Simulation summary

| Compound | Space group | Functional | B0 [GPa] | experimental value |
|---|---|---|---|---|
| SrSiF6 | R-3m | r2SCAN meta-GGA | 71 | - |
| G-phase Zr6Co16Ge7 | - | r2SCAN meta-GGA | 175 | - |
| BiInO3 | Pna21 | r2SCAN+rVV10 | 111 | - |
| calcite-type FeBO3 | R-3c, No. 167 | r2SCAN+U | 196 | bulk modulus = 200.1 GPa (rhombohedral calcite-type, low-pressure high-spin, single crystal, 298 K, single-crystal XRD) |
| Sc2Fe3Ir | P63/mmc, No. 194 | r2SCAN meta-GGA | 128 | - |
| Y5ScN6 | C2/m, No. 12 | r2SCAN meta-GGA | 174 | - |
| MnP-type IrSi | Pnma | r2SCAN meta-GGA | 228 | - |
| La4MgMo2O12 | P-1, No. 2 | r2SCAN+U | 107 | - |
| CaB4O6F2 | P-1, No. 2 | r2SCAN+rVV10 | 28 | - |
| Bi2MgTe4 | R-3m | r2SCAN+rVV10 | 32 | - |
| Ta2MoIr | Fm-3m, No. 225 | r2SCAN meta-GGA | 271 | - |
| LaVGe3 | P63/mmc, No. 194 | DFT (PBEsol) | 109 | - |
| Fe11Ga13O32 | P-1, No. 2 | r2SCAN+U | 199 | - |
| Pa3Ge | Pm-3m | r2SCAN meta-GGA | 114 | - |
| YTi2O5 | Pmn21 | r2SCAN+U | 103 | - |
| Sr3Ni2O5 | Immm, No. 71 | r2SCAN meta-GGA | 123 | - |